DFT results

| Formula | Symmetry | System | experimental value | Theory | Remark | Result |
|---|---|---|---|---|---|---|
| SiGe | P-6m2 | - | - | GFN1-xTB (tight binding) | - | mean atomic volume 23.2 A^3/atom |
| SnInAu | Amm2 | - | - | WC | - | density of states within about 0.4 eV of the Fermi energy 0.390 states/eV per atom |
| Ge5Si9 | R3m | ε = +1.5% along [0001], all other strain components zero | - | GFN1-xTB (tight binding) | - | orientationally averaged effective hole mass (harmonic average) 0.225 m_0; strain-induced change in total energy 2.309 meV atom⁻¹; uniaxial stress (tension positive) 2.141 GPa |
| GeBi2Te4 | - | sheet | - | PBE | doubtful | E_vac − E_CBM 4.94 eV |
| InScN2 | P4/mmm | 3 GPa | - | PBE | - | electron effective mass 0.10 m_0 |
| AlGaSb2 | P3m1 | - | - | PBE | doubtful: the gap is so narrow that the bands may be crossed or inverted | calculated bandgap 0.07 eV |
| Nb3C2 | P6_3/mmc | - | - | r2SCAN | - | density of states within about 0.2 eV of the Fermi energy 0.609 states/eV per atom |
| MoNb2HfN4 | P2/m | ε_biax = +2% in the (001) plane | - | PBEsol | - | longest Nb bond length in the first coordination shell 2.242 Å; ε_⊥ (normal to the (001) plane) -0.921 % |
| SnGeN2 | Ima2 | ε_biax = -0.5% in the (001) plane | - | PBE | - | longest Ge bond length in the first coordination shell 1.919 Å; ε_⊥ (normal to the (001) plane) 0.204 % |
| zirconium mononitride (ZrN) | P6_3/mmc | uniaxial strain ε = -1.5% along [11-20] | unstrained ZrN (Fm-3m): volume = 11.99 Å³/atom (diffraction) | LDA | - | mean atomic volume 11.5 A^3/atom |
| Zn3MgS4 | P3m1 | ε_biax = +1.5% in the (0001) plane | - | r²SCAN+D3(BJ) | without LO-TO splitting | highest phonon wavenumber at q = 0 (without LO–TO splitting) 394 cm-1 |
| CoTiSi | Pnma | - | - | PBEsol | - | mean atomic volume 12.6 A^3/atom |
| carbon (C) | - | 2D form, biaxially strained in plane by -1.6% | - | WC | - | strain-induced change in total energy 20.94 meV atom⁻¹; mean in-plane stress (σ_xx + σ_yy)/2 (negative in compression) -7.396 N/m |
| HgB2TiO6 | R-3 | - | - | PBEsol+U | - | calculated bandgap 2.20 eV |
| rhombohedral barium titanium oxide | - | - | BaTiO3 (P4mm): band gap = 3.25 eV | HSE06 | - | calculated bandgap 4.04 eV |
| ThRb2F6 | P-62m | - | volume = 17.29 Å³/atom (diffraction) | r2SCAN | - | mean atomic volume 17.3 A^3/atom |
| BiSbSe3 | - | sheet, -2% uniaxial strain along a shortest lattice vector | - | PBE | - | average nearest-neighbor distance ⟨d_NN⟩ 2.871 Å; separation of the outermost nuclei along the surface normal 7.027 Å; minimum first-shell coordination distance d_min of Bi 2.858 Å; longest Bi bond length in the first coordination shell 3.097 Å; resulting in-plane strain in the transverse direction 0.490 % |
| HgPbS2 | R3m | - | - | PBE | - | density ρ 6.269 g/cc; average nearest-neighbor distance ⟨d_NN⟩ 2.680 Å; cell length a 4.280 Å; unit-cell parameter c 47.27 Å; mean distance d_avg of the 4 nearest atoms from the Hg site 2.611 Å |
| NiPtCoAl | Pmmm | uniaxial strain ε = +2% along [001] | - | PBEsol | - | density of states within about 0.2 eV of the Fermi energy 1.020 states/eV per atom; mean Fermi velocity ⟨v_F⟩ 2.270 10⁵ m/s; spin polarization ratio near the Fermi energy -66.16 %; largest local magnetic moment (spin contribution) 1.298 μB; strain-induced change in total energy 1.952 meV atom⁻¹; uniaxial stress (tension positive) 2.624 GPa |
| Mo2NbZr2C5 | I4/mmm | - | - | PBE | - | density ρ 7.567 g/cc; average nearest-neighbor distance ⟨d_NN⟩ 2.210 Å; cell length a 3.205 Å; unit-cell parameter c 22.54 Å; mean distance d_avg of the 6 nearest atoms from the Zr site 2.289 Å |
| cubic MoPbO3 | - | - | - | PBEsol | - | compression modulus 208 GPa |
| AsTaO4 | Cmmm | same cell size and shape as SbTaO4 | - | HSE06@PBE | - | calculated minimum direct band gap 2.834 eV |
| Cd2SeTe | C222 | atomic ordering with P-4m2 symmetry | - | r2SCAN | - | energy per atom referenced to the C222 atomic arrangement 5.221 meV atom⁻¹ |
| CuAl | Pm-3m | starting from the CsCl-type structure | CuAl (η2, C2/m): formation enthalpy = -39.9 kJ/mol | SevenNet-0 (machine-learned potential) | - | formation energy -0.19 eV per atom |